RPBE predicts that Na2KVF6 (space group Fm-3m, cubic) has a net spin moment of 0.20 μB per atom.

PBE gives hcp Sc (space group P63/mmc) a bulk modulus of 54 GPa. As measured, it has a bulk modulus of 56.6 GPa (CRC Handbook value).

PBE predicts that Sm2PrNi20P6 (space group Fm-3m, cubic) has a cell volume per atom of 12.7 Å3/atom.

MACE-MPA-0 (machine-learned potential) predicts that InB3N4 (space group P-43m, cubic) has a H_V (empirical estimate) of 14.97 GPa, a longitudinal sound speed in the polycrystalline material of 8.354 km s⁻¹, a polycrystalline shear wave velocity of 4.374 km s⁻¹ and a θ_D^el of 724.1 K.

PBEsol gives YHfC4 (space group Pmmm, orthorhombic) (+0.5% (001) biaxial strain) a cell volume per atom of 10.2 Å3/atom.

LDA gives IrCu2Al (space group R3m, rhombohedral) (at p = 5 GPa) a density of states within about 0.2 eV of the Fermi energy of 0.435 states/eV per atom.

LAK predicts that LiCoAs (space group P4/nmm, tetragonal) has a density of states within about 0.2 eV of the Fermi energy of 0.552 states/eV per atom.

PET-OMat-S (machine-learned potential) gives zirconium monogermanide (space group Cmcm, orthorhombic) a cell volume per atom of 21.6 Å3/atom.

PBE predicts that Sc2LaAlO6 (space group R3, rhombohedral) (at p = 12 GPa) has a lattice constant a of 5.320 Å, a lattice constant c of 14.02 Å, a volumetric mass density of 5.100 g/cm^3, an average nearest-neighbor distance of 1.995 Å, a shortest Al nearest-neighbour distance of 1.918 Å and a first-shell Al bond distance (max.) of 1.987 Å.

optB86b-vdW+U gives IrWO4 (space group Cmmm, orthorhombic) (at p = 5 GPa) a density of states within about 0.2 eV of the Fermi energy of 0.258 states/eV per atom.

PET-OMat-S (machine-learned potential) predicts that MnCd3 (space group P4/mmm, tetragonal) (remark: doubtful: it relaxed to a cell whose proportions differ from the given one's by over 8%) has an enthalpy of formation of 0.16 eV atom⁻¹.

HSE06@PBE gives Cs2PdF6 (space group Fm-3m, cubic) (+2% uniaxial strain parallel to [111]) a calculated E_g (direct) of 4.588 eV.

PBE predicts that Be2LiZnAl2 (space group Pm) has a calculated electronic band gap of 0.00 eV.

PBEsol predicts that an ultrathin sheet of platinum(IV) selenide (biaxially strained in plane by -1.5%) has a ΔE vs. the undeformed cell of 5.771 meV atom⁻¹ and a mean in-plane stress (σ_xx + σ_yy)/2 (negative in compression) of -1.464 N/m.

PBE gives Na2HgI4 (space group I-4) (+2% biaxial strain in the (001) plane, other dimensions held) a conduction-band effective mass of 0.73 m0.

PET-MAD-S 1.6 (machine-learned potential) gives Hf3Zr3CN5 (space group P2/m) a bulk modulus of 212 GPa.